First-principles data

MACE-MPA-0 (machine-learned potential) run on Mg3Zn3S2Se4 (space group Cm) (remark: without LO-TO splitting) finished: highest Γ-point phonon frequency = 324 1/cm
rev-vdW-DF2 run on MnCl3 (space group R-3) finished: ρ_calc = 2.982 g cm⁻³, mean nearest-neighbour distance = 2.371 angstrom, lattice parameter a = 6.065 angstrom, c-axis lattice parameter = 16.92 angstrom, mean Mn-site bond distance (CN = 6) = 2.372 angstrom
PBEsol run on Pt2PbSi2 (space group P6_3/mmc) finished: DOS within ~0.2 eV of E_F = 0.344 states/eV per atom
r2SCAN run on BaBi2 (space group C2/m) finished: ρ_calc = 7.660 g cm⁻³, mean nearest-neighbour distance = 3.292 angstrom, lattice parameter a = 12.93 angstrom, b = 5.267 angstrom, c-axis lattice parameter = 7.175 angstrom, β (conventional cell) = 99.73 deg
MS1 run on Hf4GaSe8 (space group F-43m) finished: volume = 24 Å³/atom
r2SCAN run on CH2ClI (space group Pna2_1) finished: CBM effective mass = 1.37 m_0
HSEsol run on B20 PtAl (space group P2_13), +0.5% axial strain in the [110] direction finished: calculated E_gap = 0.0 eV; vs measured: unstrained PtAl (P213): band gap = 0 eV (a metal, no gap)
r²SCAN+rVV10 run on C16H11ClO (space group P1) finished: volume = 10 Å³/atom; vs measured: volume = 10.22 Å³/atom (100 K, diffraction)
r2SCAN run on FeAlSi2 (space group Cmcm), +3% axial strain in the [001] direction finished: lattice parameter a = 3.435 angstrom, b = 8.313 angstrom, c-axis lattice parameter = 7.283 angstrom, ρ_calc = 4.439 g cm⁻³, mean nearest-neighbour distance = 2.361 angstrom, minimum distance from Al to its nearest neighbors = 2.355 angstrom
r2SCAN run on PbCuTiH6 (space group F-43m) finished: DOS within ~0.2 eV of E_F = 0.400 states/eV per atom, spin polarization near E_F = 81.38 %, maximum local spin moment = 0.616 μ_B
HSE06 run on Hf4Ru3Zn (space group P4/mmm), at 8 GPa finished: DOS within ~0.2 eV of E_F = 0.150 states/eV per atom
PET-OMat-S (machine-learned potential) run on PbSn2Zn2Te5 (space group I4mm) finished: min. optical phonon freq. at Γ (imag. as negative) = -97.87 1/cm
r2SCAN run on LaZr7Si8 (space group Cm) finished: formation enthalpy = -0.9 eV per atom
r2SCAN run on TiMnIr6 (space group P-6m2) finished: ρ_calc = 18.46 g cm⁻³, mean nearest-neighbour distance = 2.690 angstrom, lattice parameter a = 5.464 angstrom, c-axis lattice parameter = 4.369 angstrom, mean Mn-site bond distance (CN = 12) = 2.707 angstrom
B3LYP run on MgPbHg2Te4 (space group I-42m) finished: calculated E_gap = 1.1 eV
evGW@r²SCAN run on Hf2Ni2AlAs (space group I-42d), +2% uniaxial strain along [001], other dimensions held finished: calculated E_gap = 1.1 eV
HSE06+D3 run on C18H8N4O2 (space group C2/m) (remark: doubtful) finished: CBM effective mass = 1.38 m_0
PBEsol run on Ga2AsPO6 (space group R3m) finished: volume = 12 Å³/atom
rSCAN run on epsilon-W2C, biaxial ε_∥ = +2%, (11-20) plane finished: volume = 13 Å³/atom
r2SCAN run on Hf2FeSi (space group Amm2) (remark: doubtful: the cells may be in different spin or electronic states, so their differences needn't come from the stated change) finished: total energy with respect to the Cmcm structure = 66.07 meV per atom
PBEsol run on Cu2CdSiS3Se (space group Cm) finished: CBM effective mass = 0.14 m_0
HSEsol run on Co5PtNi2 (space group I4/mmm) finished: calculated E_gap = 0.0 eV
HSE06+D3 run on TiSHI (space group R3m) finished: calculated E_gap = 1.5 eV
HSE06 run on PbSnZnSe3 (space group P21/m) finished: calculated E_gap = 1.3 eV
PBEsol run on YS2 (space group C2/m), on the lattice of LuS2 finished: bulk modulus = 95 GPa
PBEsol run on InAl5N6 (space group P3m1), biaxial ε_∥ = -1%, (0001) plane finished: calculated lowest direct bandgap = 1.343 eV
GLLB-SC run on Pb2Zn2S3Te (space group Amm2) finished: CBM effective mass = 0.41 m_0
HSE06 run on Ca4Ti3O10 (space group I4/mmm), under 5 GPa finished: calculated E_gap = 3.4 eV
PBEsol run on FePd4Zn (space group P4/mmm), +1.2% shear, axes [110] and [001] (remark: not the ground state) finished: mean nearest-neighbour distance = 2.573 angstrom, minimum distance from Fe to its nearest neighbors = 2.565 angstrom, longest center-to-vertex distance in the Fe coordination polyhedron = 2.797 angstrom
SevenNet-l3i5 (machine-learned potential) run on TiCoAl (space group P-62m) finished: volume = 13 Å³/atom
r²SCAN+D3(BJ)-ATM run on C9H6FNO3S (space group P-1) finished: CBM effective mass = 3.34 m_0
r2SCAN run on SnNi3Au3In3 (space group P3m1) finished: DOS within ~0.2 eV of E_F = 0.452 states/eV per atom